DFT results

- KRhS2 (P-3m1, No. 164): revM06 mean atomic volume 20.2 Å^3/atom
- L12 MnPt3 (Pm-3m, No. 221), -0.8% isotropic strain within the (110) plane: WC magnetic moment per atom 1.06 μ_B/atom [measured: unstrained MnPt3 (Cu3Au type, Pm-3m): saturation moment per atom 1.03 μB (77 K)]
- Rh5Cu (P4/mmm), at 16 GPa: DFT-PBEsol lowest optical-branch frequency at the BZ center (negative for an imaginary mode) 106.0 1/cm
- YAlF6 (Fm-3m, No. 225), biaxially strained by +3% in the (001) plane, cell otherwise fixed: DFT-r2SCAN nearest-neighbor distance averaged over all atoms 1.874 Å, shortest Al nearest-neighbour distance 1.802 Å, longest Al–neighbour distance in the first coordination sphere 1.854 Å
- γ-TiCu (P4/nmm), +3% shear strain between [100] and [001]: PET-OMAD-S (machine-learned potential) lowest optical-branch frequency at the BZ center (negative for an imaginary mode) 170.2 1/cm
- HfZr4TiN6 (P4mm): AM05 calculated E_gap 0.00 eV
- ordered ZnS0.6Te0.4 (C2, No. 5), ε_[010] = -1.5%, uniaxial: Stillinger-Weber (force field) (remark: without LO-TO splitting) ω_max(Γ) 441 1/cm
- NbW3 (P42/mmc, No. 131): optB88-vdW calculated E_gap 0.00 eV
- ordered Cs0.5Na0.5MgAs0.75P0.25 (I4mm, No. 107), external pressure of 2 GPa: GLLB-SC calculated minimum vertical band gap 2.850 eV
- YLaRu2Sn2 (P4mm, No. 99): mBEEF average DOS within approximately ±0.2 eV of the Fermi level 0.648 states/eV per atom
- TlYTe2 (R3m, No. 160): HISS calculated minimum vertical band gap 2.584 eV, hole effective mass (harmonic mean over directions) 0.224 m0
- HfMnAu4 (C2/m): DFT (LDA) magnetic moment per atom 0.70 μ_B/atom
- Co2TiAl (P4/mmm, No. 123): DFT-PBEsol lowest optical-branch frequency at the BZ center (negative for an imaginary mode) 183.9 1/cm
- SrPb5Se6 (C2/m, No. 12): vdW-DF-cx mean atomic volume 29.5 Å^3/atom
- Y3LiNiCuAl3 (P-6): PET-OMat-S (machine-learned potential) shear modulus (VRH average) 28.66 GPa, Hill-averaged Young's modulus 75.22 GPa, elastic stiffness c11 102.3 GPa, elastic stiffness c12 39.69 GPa, elastic stiffness c13 59.21 GPa, elastic stiffness c33 79.96 GPa
- CaMg2P2O8 (R-3): MGGAC effective mass of electrons 0.44 m0
- BaZn (Pm-3m, No. 221): DFT-r2SCAN mass density 4.936 g/cm³, nearest-neighbor distance averaged over all atoms 3.538 Å, lattice parameter a 4.086 Å, ⟨d⟩ from the Ba site to its 8 NNs 3.538 Å [measured: a = 4.09 Å (CsCl type)]
- In3Ga4P6As (R3m, No. 160), -3% isotropic strain within the (0001) plane: DFT-HSE06 mean atomic volume 22.0 Å^3/atom
- ordered Cs0.5K0.5NaSe (P4mm, No. 99), at the lattice parameters of CsKNa2S2: DFT-HSE06 calculated E_gap 3.18 eV
- Sr2AuCuAs2 (P-6m2, No. 187): DFT-HSE06 elastic stiffness c44 31.95 GPa, polycrystalline Poisson's ratio ν (Hill average) 0.234, aggregate compressional wave velocity VP 4.042 km s⁻¹, S-wave velocity of the polycrystalline material 2.381 km s⁻¹, Debye temperature from elastic constants 272.9 K
- MoRuGe (P-6m2, No. 187): DFT-HSE06 elastic stiffness c13 93.67 GPa, elastic stiffness c33 526.7 GPa, elastic stiffness c44 76.40 GPa, polycrystalline Poisson's ratio ν (Hill average) 0.330, aggregate compressional wave velocity VP 6.202 km s⁻¹, S-wave velocity of the polycrystalline material 3.127 km s⁻¹
- Rh3Ni (P-6m2, No. 187): DFT-r2SCAN (remark: not the ground state; doubtful) average DOS within approximately ±0.2 eV of the Fermi level 1.773 states/eV per atom, ⟨vF⟩ 2.877 10⁵ m/s, directionally averaged bare plasma frequency 6.638 eV, ħω_p,ab 6.544 eV, c-axis Drude plasma frequency 6.823 eV, direction-averaged ρλ 4.641 10⁻¹⁶ Ω m²
- delafossite PdCoO2 (R-3m, No. 166), +0.8% isotropic strain within the (10-10) plane: DFT (LDA) average DOS within approximately ±0.2 eV of the Fermi level 0.215 states/eV per atom, ⟨vF⟩ 4.150 10⁵ m/s
- α-PbO2-type germanium oxide (Pbcn, No. 60): DD-r2SCANH calculated minimum vertical band gap 5.264 eV [measured: GeO2 (rutile, P42/mnm): band gap 4.68 eV]
- calcite calcium carbonate (R-3c, No. 167), external pressure of 2.5 GPa: DFT-r2SCAN lattice parameter a 4.997 Å, cell parameter along the c axis 16.62 Å, mass density 2.774 g/cm³, nearest-neighbor distance averaged over all atoms 1.499 Å, shortest C nearest-neighbour distance 1.289 Å, longest C–neighbour distance in the first coordination sphere 1.289 Å [measured: CaCO3 (calcite, R-3c) at ambient pressure: a = 4.989, c = 17.062 Å (299 K, X-ray powder diffraction), density 2.71 g/cm³ (at STP)]
- LaZn2Al2 (I4/mmm): DFT-r2SCAN intrinsic resistivity at 300 K 13.8 μΩ cm
- Sr2SnF8 (C2/m, No. 12): DFT-r2SCAN (remark: without LO-TO splitting) ω_max(Γ) 614 1/cm
- FeIr2Rh (I-4m2, No. 119): DFT-PBEsol aggregate compressional wave velocity VP 5.495 km s⁻¹, S-wave velocity of the polycrystalline material 3.178 km s⁻¹, Debye temperature from elastic constants 443.8 K
- ordered Ga0.75Al0.25P0.25As0.75 (Amm2, No. 38): DFT-HSE06 lattice parameter a 3.981 Å, b-axis lattice constant 7.961 Å, cell parameter along the c axis 11.25 Å, mass density 4.581 g/cm³, nearest-neighbor distance averaged over all atoms 2.416 Å, shortest Ga nearest-neighbour distance 2.393 Å
- ordered RbBr0.2I0.8 (I4/mmm, No. 139): mBEEF effective mass of electrons 0.41 m0
- Cu7Ga (Fm-3m, No. 225): PET-OMat-S (machine-learned potential) mean atomic volume 12.2 Å^3/atom
- chalcopyrite copper indium diselenide: DFT-PBEsol lowest optical-branch frequency at the BZ center (negative for an imaginary mode) 56.34 1/cm, direction-averaged lattice contribution to the thermal conductivity at 300 K 7.816 W m⁻¹ K⁻¹, in-plane (⊥ c) lattice thermal conductivity at 300 K 7.750 W m⁻¹ K⁻¹, phonon thermal conductivity along the c-axis at 300 K 7.950 W m⁻¹ K⁻¹, average lattice thermal conductivity of the isotopically pure crystal at 300 K 7.880 W m⁻¹ K⁻¹ [measured: thermal conductivity 3.7 W/(m K) (298 K), thermal conductivity 0.086 W/(cm K), or 8.6 W/(m K) (chalcopyrite), thermal conductivity 4.6 W/(m K) (300 K)]